First-principles data

Q: What does r²SCAN give for Hf substituting for W in WMn4Ru (F-43m) (1 in 4)?
A: The lattice constant a is 6.604 Å, the mean distance from the doped site to its 16 nearest neighbours is 2.813 Å and the change in volume per atom is 1.572 %.

Q: What does r²SCAN give for a Mg dopant on an In site (MgIn) (site 3 of 3) in In3N2P (#36) (on 1 of 12 sublattice sites)?
A: The lattice constant a is 3.628 Å, the lattice constant b is 19.91 Å, the lattice constant c is 6.082 Å, the mean distance from the doped site to its 2 nearest neighbours is 2.078 Å and the change in volume per atom is -1.296 %.

Task: estimate the PBEsol result for NpAl4 (#74) (remark: not the ground state).
Answer: lattice constant a 4.396 Å, lattice constant b 6.043 Å, lattice constant c 13.72 Å, density 6.288 g/cm³, mean distance to the nearest neighbour 2.760 Å and shortest distance between two atoms 2.603 Å
Measurements on it find a = 4.42 Å (X-ray diffraction, on the paper's own axes) and a density of 6.037 g/cm³ (X-ray density).

Q: What does r²SCAN give for Pd3Ni2 (#15)?
A: The lattice constant a is 4.658 Å, the lattice constant b is 13.20 Å, the lattice constant c is 4.663 Å, the density is 10.78 g/cm³, the mean distance to the nearest neighbour is 2.581 Å and the β of the conventional cell is 110.2 °.

Task: estimate the r²SCAN result for a Pb dopant on a Mg site (PbMg) (3-fold site) in Ba6Mg7 (#166) (on 1 of 14 sublattice sites).
Answer: lattice constant a 6.859 Å, lattice constant c 37.63 Å, mean distance from the doped site to its 3 nearest neighbours 3.259 Å and change in volume per atom -0.800 %

Task: estimate the HSE06 result for a C dopant on an O site (CO) (4-fold site) in Zr3GeO8 (#121) (on 1 of 16 sublattice sites).
Answer: lattice constant a 5.038 Å, lattice constant c 10.48 Å, mean distance from the doped site to its nearest neighbour 1.865 Å and change in volume per atom 1.733 %

Task: estimate the r²SCAN result for a Pb dopant on a Si site (PbSi) (site 1 of 3) in Ba2MgZn3Si4 (#115) (with 12.5% lead).
Answer: lattice constant a 4.529 Å, lattice constant c 10.83 Å, mean distance from the doped site to its 4 nearest neighbours 2.818 Å and change in volume per atom 3.976 %

Task: estimate the HSE06 result for a Pd dopant on a Cu site (PdCu) in SrCuTaS4 (#11) (on 1 of 4 sublattice sites).
Answer: lattice constant a 5.750 Å, lattice constant b 8.956 Å, lattice constant c 7.656 Å, mean distance from the doped site to its 4 nearest neighbours 2.497 Å and change in volume per atom 1.336 %

Q: What does r²SCAN give for VNi2Al (#123)?
A: The lattice constant a is 2.649 Å and the lattice constant c is 6.671 Å.

Q: What does PBEsol give for Rh substituting for Ir in Ti2CrIr (Fm-3m) (1 in 8)?
A: The lattice constant a is 6.060 Å, the mean distance from the doped site to its 8 nearest neighbours is 2.624 Å and the change in volume per atom is -0.078 %.

Task: estimate the r²SCAN result for a Cd dopant on an Al site (CdAl) in Ga4AlAsSb4 (#160) (on 1 of 4 sublattice sites).
Answer: lattice constant a 4.280 Å, lattice constant c 52.83 Å, mean distance from the doped site to its 4 nearest neighbours 2.743 Å and change in volume per atom 0.616 %

Task: estimate the r²SCAN result for Cu2CdGeSe4 (#31).
Answer: lattice constant a 8.103 Å, lattice constant b 6.891 Å and lattice constant c 6.620 Å
Experimentally, Cu2CdGeSe4 (Pmn21) has a = 8.064, b = 6.882, c = 6.604 Å (powder X-ray diffraction, on the paper's own axes).

Task: estimate the r²SCAN result for a Lu dopant on a Sc site (LuSc) in ScPd5Al4 (#123) (on 1 of 4 sublattice sites).
Answer: lattice constant a 3.063 Å, lattice constant c 15.96 Å, mean distance from the doped site to its 14 nearest neighbours 3.035 Å and change in volume per atom 0.600 %

Task: estimate the r²SCAN result for Zr2TiPd2Ni2As4 (#6).
Answer: lattice constant a 6.460 Å, lattice constant b 3.837 Å, lattice constant c 7.375 Å, density 7.815 g/cm³, mean distance to the nearest neighbour 2.480 Å and β of the conventional cell 90.77 °

Task: estimate the r²SCAN result for Sc4ZrRu5 (#123).
Answer: lattice constant a 3.211 Å, lattice constant c 16.00 Å, density 7.813 g/cm³, mean distance to the nearest neighbour 2.763 Å and shortest distance between two atoms 2.753 Å

Task: estimate the r²SCAN result for N substituting for S (3-fold site) in Ir3S8 (R-3) (1 in 24).
Answer: lattice constant a 7.947 Å, lattice constant c 9.880 Å, mean distance from the doped site to its 3 nearest neighbours 2.046 Å and change in volume per atom -2.182 %

Task: estimate the r2SCAN+D3(BJ) result for Sn2GeS3Se3 (#156).
Answer: lattice constant a 3.666 Å and lattice constant c 18.18 Å

Task: estimate the r²SCAN result for a vanadium dopant on a Co site in Co2B (#140) (with 25% vanadium).
Answer: lattice constant a 5.082 Å, lattice constant c 4.166 Å, mean distance from the doped site to its 15 nearest neighbours 2.492 Å and change in volume per atom 4.261 %

Q: What does r²SCAN give for a Ge dopant on an Al site (GeAl) (5-fold site) in CaPt4Al6 (#187) (on 1 of 18 sublattice sites)?
A: The lattice constant a is 7.277 Å, the lattice constant c is 4.013 Å, the mean distance from the doped site to its 5 nearest neighbours is 2.596 Å and the change in volume per atom is 0.159 %.

Q: What does HSE06 give for CaLa2HfO6 (#146)?
A: The lattice constant a is 5.904 Å and the lattice constant c is 14.81 Å.

Task: estimate the r²SCAN result for V3Cr2Ru (#123).
Answer: lattice constant a 2.921 Å, lattice constant c 8.813 Å, density 7.906 g/cm³, mean distance to the nearest neighbour 2.515 Å and shortest distance between two atoms 2.495 Å

Q: What does r²SCAN give for a Ge dopant on an Al site (GeAl) in gamma-TiAl (on 1 of 16 sublattice sites)?
A: The lattice constant a is 2.812 Å, the lattice constant c is 4.044 Å, the mean distance from the doped site to its 12 nearest neighbours is 2.821 Å and the change in volume per atom is -0.401 %.

Task: estimate the PBEsol result for Cr2Ir2C (#12).
Answer: lattice constant a 4.704 Å, lattice constant b 2.715 Å, lattice constant c 8.875 Å, density 14.90 g/cm³, mean distance to the nearest neighbour 2.197 Å and mean distance from Ir to its 12 nearest neighbours 2.708 Å

Q: What does PBEsol give for a Se dopant on a Br site (SeBr) in H4CoO2Br2 (#12) (on 1 of 6 sublattice sites)?
A: The lattice constant a is 8.809 Å, the lattice constant b is 8.242 Å, the lattice constant c is 3.659 Å, the mean distance from the doped site to its 2 nearest neighbours is 2.299 Å and the change in volume per atom is -3.066 %.